Calculated properties

Nb2WVO8 in Cmm2, orthorhombic; GGA-PBEsol; formation energy per atom -2.45 eV per atom
HfSiN2 in P-6m2, hexagonal; rSCAN (remark: doubtful: it includes the strain energy of another functional's geometry); formation energy per atom -0.51 eV per atom
Mg2NbTe2 in P63/mmc; optB88-vdW (remark: doubtful: it includes the strain energy of another functional's geometry); formation energy per atom 0.32 eV per atom
tetragonal SrHfO3 in I4/mcm; GGA-PBE (remark: doubtful: it includes the strain energy of another functional's geometry); formation energy per atom -3.40 eV per atom; vs measured: SrHfO3 (Pnma): formation enthalpy = -1784 kJ/mol, or -3.697 eV/atom (298 K, Kubaschewski's thermochemical tables)
Sc3InAl2N6 in P3m1, trigonal; GGA-PBE (remark: doubtful: it includes the strain energy of another functional's geometry); formation energy per atom -1.19 eV per atom
Ta2S5 in Cmmm; GGA-PBEsol; formation energy per atom -0.67 eV per atom
SbVBi2I2 in P-6m2, hexagonal; GGA-PBE (remark: doubtful: it includes the strain energy of another functional's geometry); formation energy per atom 0.24 eV per atom
Mn2HgSi in P4/mmm, tetragonal; GGA-PBEsol (remark: doubtful: it includes the strain energy of another functional's geometry); formation energy per atom 0.01 eV per atom
ZrSnS4 in Imma, orthorhombic; MACE-MPA-0 (machine-learned potential); formation energy per atom -0.92 eV per atom
Co2Pt2GaGe in P-6m2, hexagonal; GGA-PBEsol; formation energy per atom -0.22 eV per atom
GaAlNAs in R3m, rhombohedral; MS2; formation energy per atom -0.29 eV per atom
Zr3Ta3Mo2Si4 in Amm2, orthorhombic; revPBE (remark: doubtful: it includes the strain energy of another functional's geometry); formation energy per atom -0.52 eV per atom
Hf3W5N8 in Pmm2; r2SCAN+SOC (remark: doubtful: it includes the strain energy of another functional's geometry); formation energy per atom -0.76 eV per atom
TaWC2 in Pmm2, orthorhombic; r²SCAN; formation energy per atom -0.23 eV per atom
ordered Zr0.5Ti0.5Si in Cmmm, orthorhombic; GGA-PBE; formation energy per atom -0.51 eV per atom
Mg2Co2Nb2O9 in P-3c1, trigonal; PBE+U; formation energy per atom -2.61 eV per atom
ordered MoSe1.5Te0.5 in Imm2, orthorhombic; MACE-MPA-0+D3(BJ) (machine-learned potential); formation energy per atom -0.59 eV per atom
Li2SbNbS6 in R3; SevenNet-l3i5 (machine-learned potential); formation energy per atom -0.63 eV per atom
NbZr3C2Ge2 in Cmm2, orthorhombic; GGA-PBE; formation energy per atom -0.09 eV per atom
PtNi3GeSi3 in Pm, monoclinic; DFT-LDA (remark: doubtful: it includes the strain energy of another functional's geometry); formation energy per atom -0.56 eV per atom
rutile HfO2 in P42/mnm, tetragonal; GGA-PBE; formation energy per atom -3.44 eV per atom; vs measured: HfO2 (monoclinic, P21/c): formation enthalpy = -1144.7 kJ/mol, or -3.9547 eV/atom (298 K)
CdHgSeTe in P3m1, trigonal; GGA-PBEsol; formation energy per atom -0.30 eV per atom
TiVCd in I4mm, tetragonal; GGA-PBE (remark: doubtful: it includes the strain energy of another functional's geometry); formation energy per atom 0.15 eV per atom
TiMoRu2 in P4/mmm, tetragonal; GGA-PBE; formation energy per atom -0.26 eV per atom
WTe2 in R3m, rhombohedral; r2SCAN+rVV10; formation energy per atom -0.08 eV per atom; vs measured: WTe2 (Pmn21): formation enthalpy = -38 kJ/mol (single crystal, 298.15 K, fluorine combustion calorimetry)
ordered Hf0.5Ti0.5N in P-3m1, trigonal; GGA-PBE; formation energy per atom -1.37 eV per atom
SnPb8Si in Cm; PBEsol+D3(BJ); formation energy per atom 0.43 eV per atom
MnNi2Zn in Pmmm, orthorhombic; r2SCAN+rVV10 (remark: doubtful: it includes the strain energy of another functional's geometry); formation energy per atom -0.26 eV per atom
Ce3SnO8 in P4/mmm; GGA-PBE; formation energy per atom -2.89 eV per atom
PbO, sheet; GGA-PBEsol (remark: doubtful: it includes the strain energy of another functional's geometry); formation energy per atom -1.08 eV per atom
ordered MoSe0.5Te1.5 in P3m1, trigonal; PBE+rVV10L; formation energy per atom -0.35 eV per atom
AuBiF4 in Cmmm, orthorhombic; DFT-LDA (remark: doubtful: it includes the strain energy of another functional's geometry); formation energy per atom -1.63 eV per atom